DFT results

MgAl2O4 spinel [Fd-3m] by r²SCAN => mean atomic volume 9.4 Å³ per atom [expt.: volume 9.42 Å³/atom (diffraction)]